{"compound": "CrMn2Si", "space_group": "P4/mmm", "method": "MACE-MPA-0 (machine-learned potential)", "bulk modulus [GPa]": 170}
{"compound": "Ga₅ZnAg₆", "space_group": "No. 12", "method": "PBEsol", "bulk modulus [GPa]": 95}
{"compound": "AlCo₂Ir", "space_group": "No. 123", "method": "MACE-MPA-0 (machine-learned potential)", "remark": "doubtful: it relaxed to a cell whose proportions differ from the given one's by over 8%", "bulk modulus [GPa]": 192}
{"compound": "AgCuCs₂O₂", "space_group": "No. 69", "method": "PBEsol", "bulk modulus [GPa]": 26}
{"compound": "ZnCoFe", "space_group": "No. 107", "method": "PBEsol", "bulk modulus [GPa]": 163}
{"compound": "ordered Ga₀.₂₅Al₀.₇₅Sb₀.₂₅P₀.₂₅As₀.₅", "space_group": "No. 38", "method": "r2SCAN", "bulk modulus [GPa]": 72}
{"compound": "Rb4BeP2", "space_group": "R-3m", "method": "PBEsol", "bulk modulus [GPa]": 17}
{"compound": "CrZr₃O", "space_group": "No. 63", "method": "PBEsol", "bulk modulus [GPa]": 160}
{"compound": "BaPdIn", "space_group": "C2/m", "method": "PET-OMat-S (machine-learned potential)", "bulk modulus [GPa]": 28}
{"compound": "zinc-blende MgSe", "space_group": "F-43m", "method": "PBEsol", "bulk modulus [GPa]": 48, "measured": "MgSe (Fm-3m): bulk modulus 62.8 GPa (powder, energy-dispersive X-ray diffraction under pressure)"}
{"compound": "MoHfSi", "space_group": "No. 189", "method": "PBEsol", "bulk modulus [GPa]": 196}
{"compound": "Ni₃CuCo₁₆Ti₄", "space_group": "No. 215", "method": "PET-OMat-S (machine-learned potential)", "bulk modulus [GPa]": 169}
{"compound": "Pt₄V", "space_group": "No. 87", "method": "MEAM (force field)", "bulk modulus [GPa]": 280}
{"compound": "Zn₂Au₂YMg", "space_group": "No. 164", "method": "PBEsol", "bulk modulus [GPa]": 93}
{"compound": "Cu₂NiCo₄", "space_group": "No. 166", "method": "PET-OMat-S (machine-learned potential)", "bulk modulus [GPa]": 177}
{"compound": "Ru₂LaSiAs", "space_group": "No. 107", "method": "PET-OMAD-S (machine-learned potential)", "bulk modulus [GPa]": 130}
{"compound": "InCu₂Si", "space_group": "No. 11", "method": "MACE-MPA-0 (machine-learned potential)", "bulk modulus [GPa]": 79}
{"compound": "TaCs₂F₂Br₄", "space_group": "No. 12", "method": "PBEsol", "bulk modulus [GPa]": 9}
{"compound": "MgSrBaS₂I₂", "space_group": "No. 107", "method": "PBEsol+D3", "bulk modulus [GPa]": 44}
{"compound": "HgLiKF₆", "space_group": "No. 149", "method": "PET-MAD-S 1.6 (machine-learned potential)", "bulk modulus [GPa]": 30}
{"compound": "InMn", "space_group": "No. 123", "method": "PBEsol", "bulk modulus [GPa]": 97}
{"compound": "Hg₃STe₂", "space_group": "No. 36", "method": "Stillinger-Weber (force field)", "bulk modulus [GPa]": 48}
{"compound": "Al₄CuIr₃", "space_group": "No. 123", "method": "PBEsol", "bulk modulus [GPa]": 211}
{"compound": "Al₂Zn₃Cu₄", "space_group": "No. 164", "method": "PET-OMat-S (machine-learned potential)", "bulk modulus [GPa]": 113}
{"compound": "Al₄RhIr₂", "space_group": "No. 10", "method": "PET-MAD-S 1.6 (machine-learned potential)", "bulk modulus [GPa]": 167}
{"compound": "CoRh₅", "space_group": "No. 164", "method": "PBEsol", "bulk modulus [GPa]": 280}
{"compound": "Zn₂OSe", "space_group": "No. 122", "method": "SevenNet-l3i5 (machine-learned potential)", "bulk modulus [GPa]": 85}
{"compound": "Cd₃PbSe₃S", "space_group": "No. 8", "method": "PET-MAD-S 1.6 (machine-learned potential)", "bulk modulus [GPa]": 33}
{"compound": "AlGaSTeSe", "space_group": "No. 1", "method": "PET-OMAD-S (machine-learned potential)", "bulk modulus [GPa]": 27}
{"compound": "Al₄PtIr₃", "space_group": "No. 123", "method": "PET-MAD-S 1.6 (machine-learned potential)", "bulk modulus [GPa]": 191}
{"compound": "NiNb₂", "space_group": "No. 129", "method": "r2SCAN", "bulk modulus [GPa]": 190}
{"compound": "MoNb₂Zr₃N₆", "space_group": "No. 187", "method": "HSE06", "bulk modulus [GPa]": 306}